{"compound": "Na2GaAlTe4", "space_group": "I-42m", "method": "HSE06", "calculated direct gap Eg^dir [eV]": 1.46}
{"compound": "ilmenite-type NaBiO3", "method": "r²SCANh", "calculated direct gap Eg^dir [eV]": 2.69, "calculated energy gap including spin-orbit interaction [eV]": 2.61, "density [g/cm^3]": 6.57, "E_compound − E_competing phases [meV atom⁻¹]": -12, "observed": "band gap 2.53 eV, density 6.5 g/cm³ (given as relative density)"}
{"compound": "Bi2FeAlO6", "space_group": "R3", "method": "PBE", "calculated direct gap Eg^dir [eV]": 1.08}
{"compound": "Li3AuO2", "space_group": "Ibam", "method": "HSE06", "calculated direct gap Eg^dir [eV]": 2.27}
{"compound": "Cs2CrAs2", "space_group": "Amm2", "method": "r²SCAN+rVV10", "calculated direct gap Eg^dir [eV]": 1.01}
{"compound": "Bi3O3ClF2", "space_group": "Pmn21", "method": "PBE", "calculated direct gap Eg^dir [eV]": 3.09}
{"compound": "CsTlWO4", "space_group": "Pnma", "method": "HSEsol", "calculated direct gap Eg^dir [eV]": 4.93, "calculated energy gap including spin-orbit interaction [eV]": 4.54, "density [g/cm^3]": 6.00, "E_compound − E_competing phases [meV atom⁻¹]": 3}
{"compound": "RaBa2AsAt3", "space_group": "Pmmm", "method": "HSE06", "calculated direct gap Eg^dir [eV]": 1.70}
{"compound": "Th3Pt3Bi4", "space_group": "I-43d", "method": "r²SCAN+rVV10", "calculated direct gap Eg^dir [eV]": 0.87}
{"compound": "CsAgBr2", "space_group": "Cmcm", "method": "r2SCAN", "calculated direct gap Eg^dir [eV]": 2.93}
{"compound": "Y(OH)3", "space_group": "R3c", "method": "PBE", "calculated direct gap Eg^dir [eV]": 4.35}
{"compound": "Ca4Gd3I17", "space_group": "P1", "method": "r2SCAN", "calculated direct gap Eg^dir [eV]": 1.78}
{"compound": "ReAlGe", "space_group": "I4mm", "method": "r2SCAN", "calculated direct gap Eg^dir [eV]": 0.81}
{"compound": "AgHg2Xe2I5", "space_group": "Cm", "method": "HSE06", "calculated direct gap Eg^dir [eV]": 2.20}
{"compound": "Mg3Hf2Ta2S8", "space_group": "Cm", "method": "HSE06", "calculated direct gap Eg^dir [eV]": 1.02}
{"compound": "double perovskite Ba2ScNbO6", "method": "r²SCANh", "calculated direct gap Eg^dir [eV]": 4.07, "density [g/cm^3]": 6.08}
{"compound": "HgCr2O4", "space_group": "Fd-3m", "method": "r²SCAN+U", "calculated direct gap Eg^dir [eV]": 2.05}
{"compound": "LiLa2RuO6", "space_group": "R-3", "method": "r²SCAN+rVV10", "calculated direct gap Eg^dir [eV]": 1.29}
{"compound": "Rb2AuSb", "space_group": "Cmcm", "method": "HSEsol", "calculated direct gap Eg^dir [eV]": 1.57, "calculated energy gap including spin-orbit interaction [eV]": 1.50, "density [g/cm^3]": 5.55, "E_compound − E_competing phases [meV atom⁻¹]": -40}
{"compound": "Lu2Mo3O12", "space_group": "I41/a", "method": "r2SCAN", "calculated direct gap Eg^dir [eV]": 3.10}
{"compound": "Mn5Se2S3", "space_group": "C2", "method": "HSE06", "calculated direct gap Eg^dir [eV]": 3.25}
{"compound": "Hf(CN2)2", "space_group": "I4/mmm", "method": "HSE06", "calculated direct gap Eg^dir [eV]": 1.54, "density [g/cm^3]": 5.60, "E_compound − E_competing phases [meV atom⁻¹]": 286}
{"compound": "Ba2Sc4Ac2O11", "space_group": "Pmmm", "method": "PBE", "calculated direct gap Eg^dir [eV]": 3.02}
{"compound": "LaPO4", "space_group": "Cmcm", "method": "HSE06", "calculated direct gap Eg^dir [eV]": 7.60, "observed": "LaPO4 (P21/c): optical gap 8.0 eV (host exciton creation energy near 10 K)"}